DFT results

compound  space group  system  functional  remark  result  measured
Ba<sub>2</sub>ScTiO<sub>6</sub>  Fm-3m  -  DFT-PBEsol  -  bulk modulus B 151 GPa  -
AgZr<sub>4</sub>InC<sub>2</sub>  P-6m2  -  HSEsol  -  theoretical E<sub>gap</sub> 0.00 eV  -
Bi<sub>2</sub>MoO<sub>6</sub>  I-42m  -  DFT-r2SCAN  -  ΔE<sub>f</sub> -1.63 eV/atom  -
CoSn  P2<sub>1</sub>/m  -  DFT-HSE06  -  cell volume per atom 15.4 Å³ per atom  -
Ti<sub>6</sub>MoSn  Pm-3  -  DFT-HSE06  -  density of electronic states g(E) within roughly 0.2 eV on either side of the Fermi level 1.044 states/eV per atom  -
MgYPdRh  F-43m  -  DFT-r2SCAN  -  cell volume per atom 18.1 Å³ per atom  -
CdCoNiPb  F-43m  -  DFT (LDA)  -  magnetization M 0.05 Bohr magnetons per atom  -
RbScO2  P63/mmc  +2% uniaxial strain along [1-100], other dimensions held  DFT-PBEsol  without LO-TO splitting  top zone-centre optical mode 572 cm^-1  -
CuAgHgSiTe<sub>4</sub>  I-4  -  mBJ  -  average electron effective mass 0.09 m_0  -
ordered Cd<sub>0.5</sub>Mg<sub>0.5</sub>S<sub>0.5</sub>Se<sub>0.5</sub>  R3m  (0001)-plane biaxial strain: -0.75%  DFT-PBEsol  -  lowest optical-branch frequency at the BZ center (negative for an imaginary mode) 30.07 cm^-1  -
ordered Hg<sub>0.5</sub>Cd<sub>0.5</sub>C<sub>2</sub>N<sub>2</sub>S<sub>2</sub>  I-4  -  DFT-r2SCAN  -  theoretical E<sub>gap</sub> 2.85 eV  band gap = 3.27 eV
CaThF<sub>6</sub>  Fm-3m  -  DFT-PBEsol  -  static dielectric constant ε<sub>0</sub> 5.3  -
Cd<sub>2</sub>ZnSe<sub>3</sub>  Cc  -  DFT-PBEsol  -  cell volume per atom 26.0 Å³ per atom  -
Zn<sub>3</sub>PCl<sub>3</sub>  Pm  -  WC  -  theoretical E<sub>gap</sub> 1.81 eV  -
Ta2NbN3  Amm2  -  DFT (LDA)  -  density of electronic states g(E) within roughly 0.2 eV on either side of the Fermi level 0.062 states/eV per atom  -
BeCu2SnSeS3  P1  -  evGW@r²SCAN  -  theoretical E<sub>gap</sub> 1.50 eV  -